DFT results

1. ordered Na0.5Li0.5H (P4/mmm), biaxially strained by -2% in the (001) plane: HSEsol computed energy gap 4.46 eV
2. ZrGeO4 (Pmn21), (100) plane strained biaxially by +3%, remaining dimensions unchanged: DFT (PBE) computed energy gap 1.34 eV
3. Sr2TiSnO6 (Pmm2), at 7.5 GPa: r²SCAN+D3(BJ)-ATM computed energy gap 2.55 eV
4. Ti3V2C2N3 (R3m), +3.6% shear strain between [0001] and [1-100]: DFT-LDA computed energy gap 0.00 eV
5. YScTa2O8 (P2), uniaxial [010] strain of -0.8%: DFT (PBEsol) computed energy gap 4.14 eV
6. CsCl-type CsBr (Pm-3m): r2SCAN meta-GGA computed energy gap 5.17 eV [observed: band gap = 7.3 eV]
7. InGaAs2 (P3m1), on the lattice of InGaP2: HSE06 hybrid DFT computed energy gap 0.86 eV [observed: unstrained Ga0.5In0.5As (alloy, F-43m): band gap = 0.81 eV]
8. PbSnSSe (Amm2), [100] axis strained by +1.6%, remaining dimensions unchanged: HSE06@PBE computed energy gap 1.13 eV
9. ordered CdS0.5Se0.5 (P4/mmm), [001] axis strained by +1.6%, remaining dimensions unchanged: HSEsol computed energy gap 0.25 eV
10. InB2P3 (R3): HSE06@PBE computed energy gap 1.18 eV
11. Hf3Nb2CN4 (R-3m): DFT (PBEsol) computed energy gap 0.00 eV
12. ScAl3N4 (C2/m): GLLB-SC computed energy gap 4.18 eV
13. InAuSb2 (P3m1): HSE06 hybrid DFT computed energy gap 0.00 eV
14. ZrGe2SiO8 (Cmmm), +1.6% biaxial strain in the (001) plane, other dimensions held: revPBE computed energy gap 1.33 eV
15. ordered PtS0.2SeTe0.8 (P3m1), biaxially strained by -2% in the (0001) plane: PBE+D3(BJ) computed energy gap 0.00 eV
16. ordered Nb0.5Ta0.5SSe (P3m1): LDA (VWN) computed energy gap 0.00 eV
17. YAl7N8 (P4/mmm), at 4.5 GPa: HSE06@PBE (remark: doubtful: the step to a band edge, which was taken from another method's bands, may not hold here) computed energy gap 1.54 eV
18. cubic KCdF3: HSEsol computed energy gap 4.97 eV
19. HfZr2S3Se3 (P3m1), uniaxial [11-20] strain of -4.5%: r²SCAN+D3(BJ) computed energy gap 0.33 eV
20. SnPbGe2Se4 (Pm), (001) plane strained biaxially by +2.25%, remaining dimensions unchanged: HSE03 computed energy gap 0.98 eV
21. ordered Ga0.25Al0.75N (P-43m), biaxially strained by -2% in the (001) plane: HSE06@PBE computed energy gap 4.55 eV [observed: Ga0.25Al0.75N (alloy, wurtzite, P63mc): band gap = 5.25 eV (film, 300 K, deep-UV photoluminescence)]
22. ZnSiN2 (R-3m), biaxially strained by -2% in the (0001) plane: DFT (PBE) computed energy gap 2.42 eV
23. TaTiV2O8 (Cm), (001) plane strained biaxially by -3%, remaining dimensions unchanged: DFT (PBEsol) computed energy gap 0.00 eV
24. TiSnS2Se2, atomically thin sheet, at the lattice parameters of HfSnS2Se2: vdW-DF-cx computed energy gap 0.00 eV